ReCl6 [R-3, rhombohedral], under uniaxial strain of -1% in the [0001] direction / rev-vdW-DF2 / computed band gap: 0.00 eV
VTa2NbO8 [Cmmm, orthorhombic], biaxially strained by -1% in the (010) plane / DFT (PBEsol) / density of states within about 0.4 eV of the Fermi level: 0.472 states/eV per atom / spin polarisation near the Fermi level: 23.75 % / largest spin moment on one atom: 1.975 μB / energy relative to the unstrained cell: 4.312 meV/atom / mean in-plane stress, positive in tension: -5.682 GPa
Pt4SSeTe6 [P3m1, trigonal] / rev-vdW-DF2 (remark: doubtful) / density of states within about 0.4 eV of the Fermi level: 0.497 states/eV per atom
SrFe2ZrO6 [R32, rhombohedral] / DFT (PBEsol) (remark: doubtful: it includes the strain energy of another functional's geometry) / formation energy: -2.15 eV per atom
V2O5, sheet, -0.75% biaxial strain in its plane / DFT (PBE) / energy relative to the unstrained cell: 0.966 meV/atom / mean in-plane stress, positive in tension: -1.143 N/m
BeGeP2 [P3m1, trigonal], same cell size and shape as BeGeAs2 / HSE06 hybrid DFT / computed band gap: 0.56 eV
KNaLi2Se2 [P4mm] / PBE+D3(BJ) (remark: doubtful) / hole mass (harmonic mean over directions): 0.705 m_e
TaC [P6_3/mmc, hexagonal], wurtzite-type initial configuration / DFT (PBE) / volume: 13.2 Å³ per atom [expt.: TaC (Fm-3m): volume = 11.04 Å³/atom (diffraction)]
Mg2Cu3O5 [Imm2] / SevenNet-0 (machine-learned potential) (remark: without LO-TO splitting) / highest zone-center phonon frequency: 512 cm⁻¹
Ta2Nb4C3 [C2/m, monoclinic], C2/m chemical order, 50% hetero-pairs / DFT-LDA / volume: 13.5 Å³ per atom
BiSbSTe2, sheet, -1% biaxial strain in its plane / TPSS / computed smallest direct gap: 1.166 eV
PdNiSi2 [P2_1/m, monoclinic] / SevenNet-l3i5 (machine-learned potential) / formation energy: -0.50 eV per atom
Ga2InB3Sb6 [P3m1, trigonal] / rev-vdW-DF2 / density: 6.420 g/cm³ / mean distance to the nearest neighbour: 2.433 Å / lattice constant a: 3.753 Å / lattice constant c: 21.57 Å / mean distance from the Sb site to its first shell of neighbours: 2.727 Å
SnZrO3 [Pm-3m, cubic] / HSE06@PBE / computed band gap: 2.71 eV
Zr3Ti4N7 [C2/m, monoclinic], under uniaxial strain of +1.6% in the [001] direction / PET-OMAD-S (machine-learned potential) / volume: 10.5 Å³ per atom
zinc-blende SnC [F-43m, cubic] / DFT (PBE) / volume: 16.7 Å³ per atom
VNiSi [F-43m, cubic], biaxially strained by +4.5% in the (111) plane, cell otherwise fixed / DFT (PBEsol) / net magnetic moment: 0.32 μB per atom
PbGeSi4 [P3m1, trigonal] / r2SCAN meta-GGA / density: 4.638 g/cm³ / mean distance to the nearest neighbour: 2.400 Å / lattice constant a: 4.037 Å / lattice constant c: 9.949 Å / mean distance from the Pb site to its 4 nearest neighbours: 2.601 Å
thenardite (Na2SO4) [Fddd, orthorhombic], biaxially strained by +3% in the (001) plane / MACE-MPA-0+D3(BJ) (machine-learned potential) / volume: 13.3 Å³ per atom [expt.: unstrained Na2SO4 (Fddd): volume = 12.67 Å³/atom (diffraction)]
ordered In0.5Al0.5N [P3m1, trigonal] / PET-OMat-S (machine-learned potential) / volume: 13.2 Å³ per atom
GaAl3N4 [P-4m2], -3.6% biaxial strain in the (110) plane / DFT (PBEsol) / energy relative to the unstrained cell: 26.14 meV/atom / mean in-plane stress, positive in tension: -11.37 GPa
cubic LaFeO3 [Pm-3m, cubic] / WC / density of states within about 0.2 eV of the Fermi level: 0.493 states/eV per atom / spin polarisation near the Fermi level: -55.49 %
In5GaN6 [Cm, monoclinic] / DFT-LDA / volume: 14.3 Å³ per atom
HfZrTiS6 [P3m1, trigonal] / r2SCAN meta-GGA / formation energy: -1.34 eV per atom